We ran DFT-PBEsol on V2CrFe (Fm-3m) (+4.5% shear strain between [110] and [001]) and found that its N(E) within ~0.2 eV of EF is 0.475 states/eV per atom, its average electron speed at the Fermi level is 2.734 10⁵ m/s, its energy relative to the unstrained structure is 5.908 meV per atom and its shearing stress is 3.718 GPa.
We ran DFT-PBEsol on Ru4Ni5 (I4/mmm) (on the lattice of Ru4Ir5) and found that its N(E) within ~0.2 eV of EF is 1.560 states/eV per atom, its spin polarisation near the Fermi level is 3.64 %, its arithmetic mean of the Voigt and Reuss shear moduli is 76.27 GPa, its E_VRH is 184.3 GPa, its elastic constant C11 is 191.2 GPa and its elastic constant C12 is 48.25 GPa.
When hexagonal C1 Ge1 Sn2 (P-6m2, no. 187) is calculated with DFT-PBEsol, the N(E) within ~0.2 eV of EF is 0.426 states/eV per atom.
We ran r²SCAN+D3(BJ) on orthorhombic Ba1 Bi4 Cu2 (Cmmm, no. 65) (fixed BaAu2Bi4 cell) (remark: doubtful) and found that its N(E) within ~0.2 eV of EF is 0.444 states/eV per atom.
We ran DFT-PBEsol on orthorhombic ordered Hf1.5Ti0.5Cu3 (Amm2, no. 38) and found that its N(E) within ~0.2 eV of EF is 0.815 states/eV per atom, its spin polarisation near the Fermi level is 2.67 % and its highest spin magnetic moment among all atomic sites is 0.323 μ_B.
We ran DFT (r2SCAN) on cubic La1 Mg2 Sr1 (Fm-3m, no. 225) and found that its N(E) within ~0.2 eV of EF is 0.942 states/eV per atom, its average electron speed at the Fermi level is 3.448 10⁵ m/s, its arithmetic mean of the Voigt and Reuss shear moduli is 17.12 GPa, its E_VRH is 42.38 GPa, its elastic constant C11 is 38.32 GPa and its elastic constant C12 is 21.28 GPa.
We ran DFT (r2SCAN) on orthorhombic Co2 Rh3 Ru3 (Pmm2, no. 25) and found that its N(E) within ~0.2 eV of EF is 1.062 states/eV per atom, its spin polarisation near the Fermi level is 2.87 % and its highest spin magnetic moment among all atomic sites is 1.940 μ_B.
When Heusler-type trimanganese silicide is calculated with AM05+SOC (remark: doubtful), the N(E) within ~0.2 eV of EF is 1.027 states/eV per atom, the highest spin magnetic moment among all atomic sites is 2.199 μ_B and the magnitude of the largest atomic orbital magnetic moment is 0.015 μ_B. In experiments on it, the ordered moment is 0.19 μB (DO3, for Mn, A,C site).
We ran DFT (r2SCAN) on titanium(III) nitride (TiN) and found that its N(E) within ~0.2 eV of EF is 0.407 states/eV per atom and its average electron speed at the Fermi level is 7.309 10⁵ m/s.
We ran vdW-DF-cx on monoclinic In1 Ni1 Y1 (C2/m, no. 12) and found that its N(E) within ~0.2 eV of EF is 0.657 states/eV per atom.
We ran BEEF-vdW on HfPd2Te3Se3 (P3m1) (on the lattice of PtPd2Te3Se3) and found that its N(E) within ~0.2 eV of EF is 0.507 states/eV per atom.
We ran SCAN on tetragonal Cu1 Ru1 W2 (P4/mmm, no. 123) and found that its N(E) within ~0.2 eV of EF is 0.505 states/eV per atom and its average electron speed at the Fermi level is 5.318 10⁵ m/s.
We ran mBEEF on orthorhombic Co5 Ru3 (Cmmm, no. 65) and found that its N(E) within ~0.2 eV of EF is 1.010 states/eV per atom, its spin polarisation near the Fermi level is 1.00 % and its highest spin magnetic moment among all atomic sites is 1.967 μ_B.
When tetragonal P2 Pb1 Pd7 (I4/mmm, no. 139) (ε_biax = +2.4% in the (001) plane) is calculated with DFT-PBEsol (remark: doubtful), the N(E) within ~0.2 eV of EF is 0.496 states/eV per atom.
We ran MVS on L21 TaCo2Al and found that its N(E) within ~0.2 eV of EF is 0.207 states/eV per atom, its average electron speed at the Fermi level is 4.496 10⁵ m/s, its spin polarisation near the Fermi level is 99.02 % and its highest spin magnetic moment among all atomic sites is 1.181 μ_B. Measurements on it find an ordered moment of 0.75 μB (for Co).
We ran DFT (r2SCAN) on tetragonal Ag8 Ni1 (I4/mmm, no. 139) (ε_biax = +1.5% in the (001) plane) and found that its N(E) within ~0.2 eV of EF is 0.313 states/eV per atom, its energy relative to the unstrained structure is 1.564 meV per atom and its mean in-plane stress (negative in compression) is 1.021 GPa.